Experiment gives PbO2 (β, P42/mnm) an optical gap of 1.7 eV.
Q: What does HSE06 give for PbO2 in I4_1/amd?
A: The calculated band-gap energy is 0.7 eV.

Task: estimate the HSE06 result for RbPbCl3 in Pnma.
Answer: calculated band-gap energy 4.8 eV

Q: What does HSE06 give for TmAgPb in P-62m (remark: 4f levels left out)?
A: The calculated band-gap energy is 0.0 eV.

Task: estimate the r²SCAN result for CsIO4 in Pnma.
Answer: calculated band-gap energy 3.4 eV

Q: What does HSE06 give for Cu2TaNbO6 in R-3?
A: The calculated band-gap energy is 1.7 eV.

Q: What does HSE06 give for KBe2H5 in P6mm?
A: The calculated band-gap energy is 4.5 eV.

Q: What does HSE06 give for NaYMn2O6 in Pmc21?
A: The calculated band-gap energy is 2.7 eV.

Task: estimate the HSEsol result for TlAlSe2 in I-42d.
Answer: calculated band-gap energy 2.4 eV

Task: estimate the PBE result for HfFeSi in Pnma.
Answer: calculated band-gap energy 0.0 eV

Task: estimate the r²SCAN result for YCuSe2 in Pnma.
Answer: calculated band-gap energy 1.6 eV

As measured, KCaF3 (Pnma) has a band gap of 10.86 eV.
Q: What does HSE06 give for KCaF3 in Pm-3m?
A: The calculated band-gap energy is 8.4 eV.

Task: estimate the HSE06 result for UOI4 in I4/m.
Answer: calculated band-gap energy 1.2 eV

Q: What does HSE06 give for Cu3MgScS4 in P-43m?
A: The calculated band-gap energy is 2.9 eV.

Task: estimate the HSE06 result for MgVO4H2 in P21/c.
Answer: calculated band-gap energy 2.6 eV

Experimentally, CuAlS2 (I-42d) has a band gap of 3.5 eV (chalcopyrite).
Q: What does HSE06 give for chalcopyrite CuAlS2 in I-42d?
A: The calculated band-gap energy is 3.2 eV.

Q: What does HSE06 give for CsCaYF6 in F-43m?
A: The calculated band-gap energy is 9.3 eV.

Task: estimate the r²SCAN result for Pd3Bi in Pmma.
Answer: calculated band-gap energy 0.0 eV

Q: What does HSE06 give for CsKH2 in I41/amd?
A: The calculated band-gap energy is 3.6 eV.

Q: What does r²SCAN give for LiAg3Ti2O6 in C2/m?
A: The calculated band-gap energy is 1.7 eV.

Q: What does r²SCAN+U give for K2MgCrF6 in P4/mmm?
A: The calculated band-gap energy is 1.8 eV.

When Ag2CO3 (P21/m) is measured, the band gap is 2.5 eV (monoclinic).
Q: What does r²SCAN+D4 give for Ag2CO3 in P21/m?
A: The calculated band-gap energy is 0.8 eV.

Task: estimate the HSE06 result for Ca2Hf3Ta2O13 in P1.
Answer: calculated band-gap energy 5.3 eV

Q: What does r²SCAN give for Sr2CrUO6 in P2_1/c?
A: The calculated band-gap energy is 1.8 eV.

Q: What does r²SCAN+U give for Al3CrO6 in R3?
A: The calculated band-gap energy is 4.1 eV.

Experimentally, SbI3 (R-3) has a band gap of 2.2 eV.
Q: What does HSE06 give for rhombohedral SbI3?
A: The calculated band-gap energy is 2.6 eV.

Q: What does PBE give for Y2CoAlO6 in P21/c?
A: The calculated band-gap energy is 0.5 eV.

Experiment gives NaOsO3 (Pnma) a band gap of 0.1 eV (extrapolated to 0 K, by optical conductivity).
Task: estimate the r²SCAN result for NaOsO3 in Pnna.
Answer: calculated band-gap energy 0.8 eV

In the lab, Sr2CrReO6 (Fm-3m) shows a band gap of 0.21 eV (film, optical absorption and electrical transport).
Task: estimate the r²SCAN result for Sr2CrReO6 double perovskite in I4/m.
Answer: calculated band-gap energy 0.0 eV

Task: estimate the HSE06 with spin-orbit coupling result for ZnInSnN3 in C222.
Answer: calculated band-gap energy 0.9 eV

Task: estimate the HSE06 result for Li2NiFe3F12 in P2.
Answer: calculated band-gap energy 1.4 eV

Task: estimate the DD-r²SCANH with spin-orbit coupling result for Sr2NiH4 in P-3m1.
Answer: calculated band-gap energy 0.4 eV

Task: estimate the HSE06 result for YBC in Cmcm.
Answer: calculated band-gap energy 0.0 eV